| Compound | Symmetry | System | Functional | Atomic volume [Å3/atom] | experiment |
|---|---|---|---|---|---|
| ordered KCl0.5Br0.5 | #123 | - | SevenNet-0+D3(BJ) (machine-learned potential) | 33.1 | - |
| ordered Hf0.5Zr0.5SiO4 | #3 | - | r2SCAN | 11.1 | - |
| HfTi2VO8 | Pm | - | PBEsol | 10.7 | - |
| Ru2Si | #62 | biaxially strained by -1% in the (100) plane | r2SCAN | 12.9 | - |
| TaZn2 | #227 | uniaxial strain ε = -1% along [111] | PET-OMat-S (machine-learned potential) | 14.9 | - |
| PtCo3Si4 | #38 | biaxially strained by +0.5% in the (010) plane | MACE-MPA-0 (machine-learned potential) | 12.0 | - |
| Ba3Ge | #193 | - | PBE+D3(BJ) | 53.3 | - |
| Ru3CN2 | #38 | - | r2SCAN | 10.7 | - |
| Ag2I3 | R-3c | at 8 GPa | AM05 | 26.1 | - |
| Ba3HfZr2O9 | Cmmm | - | PBEsol | 14.6 | - |
| 2H-BaMnO3 | P63/mmc | - | MACE-MPA-0+D3(BJ) (machine-learned potential) | 14.1 | volume = 13.54 Å³/atom (diffraction) |
| SnCl4 | P2/c | +0.8% biaxial strain in the (001) plane | PBE+D3(BJ) | 27.5 | - |
| ordered Hg0.25Zn0.75Se | #156 | - | PBEsol | 23.9 | - |
| WMoS3Se | P3m1 | +1% biaxial strain in the (0001) plane | GFN1-xTB (tight binding) | 18.0 | - |
| CrSe2 | P-3m1 | +1% uniaxial strain along [11-20] | rVV10 | 20.9 | - |
| Ba2TiSnO6 | #123 | biaxially strained by +1% in the (001) plane | BLYP | 14.7 | - |
| ordered Cd0.5Zn0.5SnO3 | #146 | biaxially strained by -2.25% in the (10-10) plane | MACE-MPA-0+D3(BJ) (machine-learned potential) | 12.1 | - |
| CsGa7 | R-3m | -1.5% uniaxial strain along [1-100] | PET-OMAD-S (machine-learned potential) | 22.3 | unstrained CsGa7 (R-3m): volume = 22.97 Å³/atom (diffraction) |
| Rb2PtI6 | Fm-3m | -3% biaxial strain in the (001) plane | PET-MAD-S 1.6+D3(BJ) (machine-learned potential) | 37.5 | unstrained Rb2PtI6 (Fm-3m): volume = 39.20 Å³/atom (diffraction) |
| La2TiGaO6 | #148 | - | SevenNet-l3i5 (machine-learned potential) | 12.3 | - |
| HfNiSi | #216 | - | r2SCAN | 15.8 | - |
| ordered Na0.4Li0.6F | #139 | biaxially strained by -3% in the (001) plane | PBE | 10.2 | - |
| PtNi2PdGe2Si2 | #6 | - | PET-OMat-S (machine-learned potential) | 14.5 | - |
| ordered SrHf0.5Ti0.5O3 | #38 | biaxially strained by +3% in the (001) plane | PBEsol | 13.5 | - |